AlSiGeTaO8 (space group I-4m2), +0.5% biaxial strain in the (001) plane by DFT-LDA -> mean electron mass 0.94 m_e
B2NP (space group P3m1) by MACE-MPA-0 (machine-learned potential) -> bulk modulus 187 GPa
ZrPtS4 (space group P2/m), +2% uniaxial strain along [010] by PBE+D3(BJ) -> lattice constant a 5.584 Å, lattice constant b 3.681 Å, lattice constant c 5.797 Å, density 5.789 g/cm³, mean distance to the nearest neighbour 2.454 Å, shortest distance from S to its first shell of neighbours 2.431 Å
orthorhombic CSi₂ (space group Imm2) by DFT (PBEsol) -> lowest optical phonon at the zone centre (negative if imaginary) 185.1 cm⁻¹
defect stannite ZnIn2Se4 (space group I-42m) by DFT (PBE) -> hole mass (harmonic mean over directions) 0.263 m_e
BaSr2P2O8 (space group R-3m), +4.5% biaxial strain in the (0001) plane by HSE06@PBE -> calculated band gap 6.56 eV
rock-salt TiO by MACE-MPA-0 (machine-learned potential) -> bulk modulus 218 GPa
tetragonal Mg₂STe (space group P4̄m2) by PET-OMat-S (machine-learned potential) -> lowest optical phonon at the zone centre (negative if imaginary) 88.15 cm⁻¹
alpha-quartz GeO₂ (space group P3₁21) by DFT (PBEsol) -> volume 13.6 Å³/atom; vs experiment: volume = 13.54 Å³/atom (298 K, diffraction)
orthorhombic ZrNbSi₂ (space group Pmmm), at p = 5 GPa by DFT (PBE) -> lowest optical phonon at the zone centre (negative if imaginary) 49.20 cm⁻¹
orthorhombic Hf₂TiNbN₄ (space group Pmn2₁) by DFT (PBE) -> longest distance from Ti to its first shell of neighbours 2.255 Å
TiTa2Nb2N5 (space group C2/m), +2% biaxial strain in the (010) plane by DFT (PBEsol) -> volume 10.6 Å³/atom
trigonal TiSSe (space group P3m1), lattice fixed to that of HfSSe by r2SCAN+D3(BJ) -> hole mass (harmonic mean over directions) 0.218 m_e, shear modulus (Hill average) 18.04 GPa, Young's modulus (Hill average) 39.74 GPa, elastic constant C11 90.92 GPa, elastic constant C12 10.54 GPa
BaSrTi2O6 (space group Amm2), +4.5% biaxial strain in the (001) plane, other dimensions held by DFT (PBE) -> energy relative to the unstrained cell 46.83 meV/atom, mean in-plane stress, positive in tension 11.68 GPa
monoclinic WMo (space group C2/m), uniaxial strain ε = +1.5% along [010] by PET-OMAD-S (machine-learned potential) -> energy relative to the unstrained cell 2.867 meV/atom, uniaxial stress, positive in tension 4.001 GPa
tetragonal Te₂MoO₉ (space group P4/mmm) by PET-OMat-S (machine-learned potential) -> bulk modulus 158 GPa
rhombohedral SbAlNP (space group R3m) by DFT-LDA -> volume 18.1 Å³/atom
Bi₂Br₃I₃, two-dimensional crystal, in-plane uniaxial ε = +1.2%, ⊥ shortest lattice translation by DFT (PBE) -> transverse strain in the plane -0.503 %
hexagonal MoTaS₄ (space group P6̄m2) by PBE+D3(BJ) -> density 6.218 g/cm³, mean distance to the nearest neighbour 2.433 Å, lattice constant a 3.227 Å, lattice constant c 12.00 Å, mean distance from the Ta site to its 6 nearest neighbours 2.450 Å
normal spinel MgGa₂O₄ by B3LYP -> calculated band gap 5.43 eV
K2WAgBr6 (space group Fm-3m) by PET-OMat-S (machine-learned potential) -> longitudinal speed of sound in a polycrystal 2.759 km/s, transverse speed of sound in a polycrystal 1.254 km/s, elastic Debye temperature 132.2 K
tetragonal Hf₂VC₃ (space group I4/mmm) by PET-OMat-S (machine-learned potential) -> volume 11.5 Å³/atom
Cd5SeTe4 (space group I-4), +3% uniaxial strain along [110] by PET-OMat-S+D3(BJ) (machine-learned potential) -> energy relative to the unstrained cell 2.706 meV/atom, uniaxial stress, positive in tension 0.900 GPa
trigonal PbHgSeTe (space group P3m1) by MACE-MPA-0 (machine-learned potential) -> lowest optical phonon at the zone centre (negative if imaginary) 18.03 cm⁻¹
orthorhombic GeSe, (100) plane strained biaxially by +2%, remaining dimensions unchanged by HSE06@PBE -> calculated smallest direct gap 1.522 eV; vs experiment: unstrained GeSe (Pnma): smallest direct gap = 1.15 eV (single crystal, room-temperature absorption)
Al2TeSe (space group R3m) by PBE+D3(BJ) (remark: doubtful) -> mean electron mass 0.39 m_e
Cd4ZnSe4Te (space group R3m), +2% uniaxial strain along [0001] by DFT (PBE) -> energy relative to the unstrained cell 2.009 meV/atom, uniaxial stress, positive in tension 1.161 GPa
monoclinic Ga₆PAs₅ (space group Cm) by r2SCAN+D3(BJ) (remark: doubtful: it includes the strain energy of another functional's geometry) -> energy of formation -0.45 eV/atom
Ag2Cu3NiSn2 (space group Pm) by WC (remark: doubtful: it includes the strain energy of another functional's geometry) -> energy of formation 0.05 eV/atom
tetragonal NbTaC₂ (space group P4/mmm) by DFT (PBE) (remark: without LO-TO splitting) -> top optical phonon 596 cm-1
rutile-type SiO₂ by PBE0@PBE -> calculated smallest direct gap 8.257 eV; vs experiment: optical gap = 8.75 eV (single crystal, 290 K, optical absorption threshold)
TaMoO4 (space group P21/c) by MACE-MPA-0 (machine-learned potential) -> shear modulus (Hill average) 104.2 GPa, Young's modulus (Hill average) 271.1 GPa, Poisson's ratio (Hill average) 0.301, longitudinal speed of sound in a polycrystal 6.652 km/s, transverse speed of sound in a polycrystal 3.548 km/s, elastic Debye temperature 524.3 K